HSE06 gives ScAlSi₂O₇ (No. 5) ((100) in-plane biaxial strain of -0.75%) a calculated smallest direct gap of 6.549 eV.

LAK gives PdCuSnBi (P3m1) (on the lattice of AuCuSnBi) (remark: doubtful) a mean Fermi velocity of 9.296 10⁵ m/s.

LDA predicts that YSc₃B₄O₁₂ (No. 155) has a hole mass (harmonic mean over directions) of 2.367 m_e.

MACE-MPA-0 (machine-learned potential) gives In2GaAl2P5 (Cm) (-2% biaxial strain in the (001) plane) a volume of 23 Å³ per atom.

PBEsol predicts that SiGe (No. 44) has a calculated band gap of 0.4 eV. As measured, Si0.5Ge0.5 (alloy, amorphous) has an optical gap of 1.45 eV (film, hydrogenated a-Si,Ge:H, about 50 at.% Ge, glow discharge, Tauc plot).

PET-OMat-S (machine-learned potential) predicts that Mn₂Ir₂SnSi (No. 31) (remark: without LO-TO splitting) has a highest zone-center phonon of 352 cm⁻¹.

PW91 gives defect chalcopyrite cadmium gallium telluride ((100) in-plane biaxial strain of +1%) an electron effective mass of 0.11 electron masses.

PET-OMAD-S (machine-learned potential) gives Ni2In-type rubidium sulphide (No. 194) a volume of 32 Å³ per atom. Measurements on Rb2S (Fm-3m) find a volume of 37.31 Å³/atom (diffraction).

TPSS gives NiSb (nickel antimonide) (No. 216) a density of states within about 0.2 eV of the Fermi level of 0.816 states/eV per atom, a mean Fermi velocity of 6.982 10⁵ m/s and an energy relative to the P63/mmc structure of 572.0 meV/atom.

GFN1-xTB (tight binding) gives zinc-blende gallium(III) nitride a volume of 13 Å³ per atom. Measurements on GaN (P63mc) find a volume of 11.52 Å³/atom (diffraction).

HSE06@PBE gives h-BN (P63/mmc) (-2% biaxial strain in the (0001) plane) a calculated band gap of 5.0 eV. As measured, unstrained BN (hexagonal, P63/mmc) has a band gap of 5.9 eV.

vdW-DF gives MgHfTiO₅ (No. 38) (remark: doubtful: it includes the strain energy of another functional's geometry) a formation energy of -3.4 eV per atom.

PBE gives LaNbO₄ (lanthanum niobate) (No. 88) (+1.5% equibiaxial strain in (001), other strain components zero) a mean distance to the nearest neighbour of 1.990 Å, a shortest distance from Nb to its first shell of neighbours of 1.880 Å and a longest distance from Nb to its first shell of neighbours of 1.880 Å.

r²SCAN+rVV10 gives ScInSi₂O₇ (No. 5) a hole mass (harmonic mean over directions) of 2.280 m_e.

GW (G0W0 from PBE) gives GaAlO3 (R3c) (-3% biaxial strain in the (0001) plane) a calculated band gap of 6.2 eV. Experiment gives GaAlO3 (alloy, R-3c) a band gap of 6.45 eV (film, XPS energy-loss onset).

PBEsol gives Ga₅BP₆ (No. 8) a hole mass (harmonic mean over directions) of 0.244 m_e, a shear modulus (Hill average) of 61.24 GPa, a Young's modulus (Hill average) of 150.9 GPa, a Poisson's ratio (Hill average) of 0.232 and a Vickers hardness (empirical estimate) of 9.247 GPa.

PBE predicts that CrVO₄ (chromium orthovanadate) (No. 65) (uniaxial [001] strain of -3%) has a density of states within about 0.2 eV of the Fermi level of 0.380 states/eV per atom, a spin polarisation near the Fermi level of 90.00 %, a largest spin moment on one atom of 2.279 μB, an energy relative to the unstrained cell of 10.59 meV/atom and a uniaxial stress, positive in tension of -11.24 GPa. Experiment gives unstrained CrVO4 (Cmcm) an ordered moment of 2.1 μB (powder, for Cr, 4.2 K, low-resolution neutron diffraction).

HSEsol gives Ba₂ZrPbO₆ (No. 225) a calculated band gap of 3.9 eV.

LDA gives rock-salt RbBr (Fm-3m) (-1% uniaxial strain along [001]) an electron effective mass of 0.35 electron masses.

PBE gives SnO2 (P6222) a density of 3.591 g/cm³, a mean distance to the nearest neighbour of 1.950 Å, a lattice constant a of 6.030 Å, a lattice constant c of 6.641 Å and a mean distance from the Sn site to its 4 nearest neighbours of 1.950 Å. Experiment gives SnO2 (P42/mnm) a density of 6.99 g/cm³.

PBEsol predicts that MgZrRuAl (No. 216) has a density of 6.031 g/cm³, a mean distance to the nearest neighbour of 2.793 Å, a lattice constant a of 6.450 Å and a mean distance from the Al site to its 8 nearest neighbours of 2.793 Å.

rigid-ion Morse (force field) predicts that Ba₂TiSnO₆ (No. 123) (+2.4% axial strain along [001] at fixed cross-section) has an energy relative to the unstrained cell of 5.644 meV/atom and a uniaxial stress, positive in tension of 5.379 GPa.

MACE-MPA-0 (machine-learned potential) predicts that HfZrTi₂O₈ (No. 21) (uniaxial [001] strain of +2.4%) has a volume of 13 Å³ per atom.

HSE03 gives GaBNAs (No. 187) (with the lattice vectors of GaBNP) a calculated band gap of 0.3 eV.